Formula	Symmetry	Case	experimental value	Theory	Remark	Computed band-gap energy [eV]
Cd<sub>3</sub>Cu<sub>2</sub>P<sub>10</sub>	R3m, No. 160	-	-	DFT (PBEsol)	-	0.9
Ni<sub>4</sub>SiGe<sub>3</sub>	I4mm, No. 107	-	-	DFT (r2SCAN)	-	0.0
InGaAlAs3	P3m1	-	-	mBJ	-	1.0
potassium zirconate (K<sub>2</sub>ZrO<sub>3</sub>)	Pnma, No. 62	+6.75% [001]/[010] shear strain	-	DFT (r2SCAN)	-	4.4
LuRbSe<sub>2</sub>	R-3m, No. 166	+6.75% [11-20]/[1-100] shear strain	-	LDA (VWN)	-	1.6
MoWS<sub>4</sub>	P-6m2, No. 187	-	MoWS4 (alloy, P63/mmc): band gap = 1.4 eV (photoluminescence at ambient conditions)	PBE0@PBE	-	1.9
Fe<sub>4</sub>Sr<sub>4</sub>O<sub>11</sub>	Cmmm, No. 65	-2% uniaxial deformation along [001]	-	DFT (r2SCAN)	-	0.0
ReMoS<sub>4</sub>	C2/m, No. 12	+2% uniaxial deformation along [001]	-	r2SCAN+D3(BJ)	-	0.0
CaB<sub>2</sub>PtO<sub>6</sub>	R-3, No. 148	-	-	DFT (PBE)	-	2.2
SnSi<sub>3</sub>	P3m1, No. 156	-	-	B3LYP	-	1.4
Ir3Ni3Cd8	C2/m	+2.4% biaxial strain in the (010) plane	-	DFT (PBEsol)	-	0.0
tetragonal tungsten disilicide	-	-	WSi2 (hexagonal, P6222): band gap = 0.4 eV (film, thermal gap from intrinsic region above 800 K, metastable phase, sheet resistivity vs temperature)	TPSS	-	0.0
HgPbSTe	R3m	at 2 GPa	-	DFT (r2SCAN)	-	0.3
In<sub>3</sub>PSb<sub>2</sub>	I4/mmm, No. 139	at p = 2 GPa	-	DFT (r2SCAN)	-	0.0
titanium orthosilicate (TiSiO<sub>4</sub>)	R-3m, No. 166	at p = 8 GPa	-	r2SCANh	-	4.7
TaBiTe<sub>4</sub>	R-3m, No. 166	-	-	DFT (PBE)	-	0.0
rhombohedral silver bismuth selenide	-	(10-10) plane strained biaxially by +1.6%	unstrained AgBiSe2 (P-3m1): band gap = 0.6 eV (at an unstated temperature)	GLLB-SC	-	0.8
BiHfCl	-	free-standing 2D crystal, biaxially strained in plane by +1%	-	PW91	-	0.0
HfZrBi2Br2	-	sheet, +1.5% biaxial strain in its plane	-	DFT (r2SCAN)	-	0.0
HgBa<sub>2</sub>B<sub>2</sub>O<sub>6</sub>	R-3m, No. 166	at p = 12 GPa	-	DFT (r2SCAN)	-	2.4
Li<sub>2</sub>GeCrS<sub>6</sub>	R3, No. 146	at the lattice parameters of Li<sub>2</sub>GeMoS<sub>6</sub>	-	DFT (PBE)	doubtful	0.0
CdBrI	P3m1, No. 156	-	-	optB88-vdW	-	2.0
ZrHfSe<sub>4</sub>	Cmmm, No. 65	at the lattice parameters of HfVSe<sub>4</sub>	-	DFT (PBEsol)	-	0.0
Al<sub>3</sub>Ru<sub>2</sub>Rh	P-3m1, No. 164	-	-	RPBE	-	0.0